First-principles data

r²SCAN predicts that triclinic caesium niobate (CsNbO<sub>3</sub>) (space group P-1) has an average volume per atom of 18.9 Å^3/atom. In experiments on CsNbO3 (P21/c), the volume is 18.67 Å³/atom (diffraction).
r2SCAN+rVV10 gives orthorhombic cesium hydride (CsH) (space group Cmcm) an average volume per atom of 28.2 Å^3/atom. In the lab, CsH (Fm-3m) shows a volume of 32.40 Å³/atom (diffraction).
r²SCAN predicts that KCuTi2S4 (space group R-3m) (no spin) has an average volume per atom of 17.7 Å^3/atom.
r2SCAN+rVV10 gives AgRhSe2 (space group R3m) an average volume per atom of 20.5 Å^3/atom.
r2SCAN+rVV10 gives tetragonal NaNi<sub>4</sub>Sn<sub>2</sub> (space group I4/mcm) an average volume per atom of 15.8 Å^3/atom.
r2SCAN+rVV10 predicts that cubic Cs<sub>2</sub>INa (space group Fm-3m) has an average volume per atom of 55.9 Å^3/atom.
r2SCAN+rVV10 predicts that orthorhombic RbS<sub>3</sub>Ta (space group Cmc2<sub>1</sub>) has an average volume per atom of 25.7 Å^3/atom.
r²SCAN gives In6ReO12 (space group R-3) an average volume per atom of 12.3 Å^3/atom.
r2SCAN+rVV10 gives GeH4 (space group I213) an average volume per atom of 9.3 Å^3/atom.
PBE predicts that tetragonal GdKTe<sub>4</sub> (space group P4/nbm) has an average volume per atom of 35.3 Å^3/atom. In the lab, GdKTe4 (P4/nbm) shows a volume of 33.85 Å³/atom (diffraction).
r2SCAN0 gives rhombohedral Cl<sub>6</sub>Cs<sub>2</sub>KLa (space group R-3) an average volume per atom of 37.0 Å^3/atom.
r²SCAN predicts that tetragonal NbPbTi<sub>2</sub> (space group P4<sub>2</sub>/mmc) has an average volume per atom of 18.9 Å^3/atom.
r²SCAN predicts that Sr3Lu2O6 (space group R-3c) has an average volume per atom of 15.4 Å^3/atom.
r²SCAN gives titanium silicocarbide MAX phase an average volume per atom of 12.0 Å^3/atom. In the lab, it shows a volume of 11.96 Å³/atom (diffraction).
r²SCAN gives Fe2(BO3)(CO3) (space group R32) an average volume per atom of 9.3 Å^3/atom.
PBE gives monoclinic Li<sub>3</sub>NaSi<sub>4</sub> (space group Cc) an average volume per atom of 17.0 Å^3/atom.
r2SCAN+D4 gives S3O4F6 (space group C2) an average volume per atom of 13.9 Å^3/atom.
r²SCAN gives half-Heusler BiLiMg an average volume per atom of 25.9 Å^3/atom.
r2SCAN+rVV10 predicts that CsScBr3 (space group P63/mmc) has an average volume per atom of 32.2 Å^3/atom.
r²SCAN predicts that Y2Ir5B4 (space group Fmmm) has an average volume per atom of 13.8 Å^3/atom.
PBEsol predicts that trigonal H<sub>8</sub>La<sub>2</sub>Ni<sub>5</sub> (space group P321) has an average volume per atom of 9.9 Å^3/atom.
r2SCAN+U gives triclinic Ca<sub>2</sub>Fe<sub>3</sub>O<sub>8</sub> (space group P-1) an average volume per atom of 12.1 Å^3/atom.
r²SCAN predicts that Sc2TiRh5B2 (space group P4/mbm) has an average volume per atom of 13.4 Å^3/atom.
r²SCAN predicts that tetragonal KLiN<sub>6</sub> (space group I4/mcm) has an average volume per atom of 15.3 Å^3/atom.
r2SCAN+rVV10 predicts that rhombohedral As<sub>2</sub>Au<sub>3</sub>Cs<sub>2</sub>Na (space group R-3m) has an average volume per atom of 28.6 Å^3/atom.
r²SCAN predicts that trigonal KO<sub>8</sub>S<sub>2</sub>Tb (space group P-3m1) has an average volume per atom of 16.2 Å^3/atom.
r2SCANh predicts that orthorhombic CaLiN (space group Pnma) has an average volume per atom of 14.1 Å^3/atom.
r2SCAN+rVV10 gives trigonal Ga<sub>6</sub>Ni<sub>5</sub>Ta<sub>3</sub> (space group P3m1) (spin polarisation off) an average volume per atom of 14.7 Å^3/atom.
r2SCAN+rVV10 predicts that UAl3C3 (space group P63/mmc) has an average volume per atom of 12.4 Å^3/atom.
r²SCAN gives tetragonal K<sub>2</sub>O<sub>6</sub>RuSb (space group P4/mmm) an average volume per atom of 12.1 Å^3/atom.
r²SCAN gives orthorhombic Pd<sub>3</sub>Rb<sub>2</sub>Se<sub>4</sub> (space group Fmmm) an average volume per atom of 27.5 Å^3/atom.
PBEsol predicts that monoclinic PRuSe (space group P2<sub>1</sub>/c) has an average volume per atom of 16.2 Å^3/atom.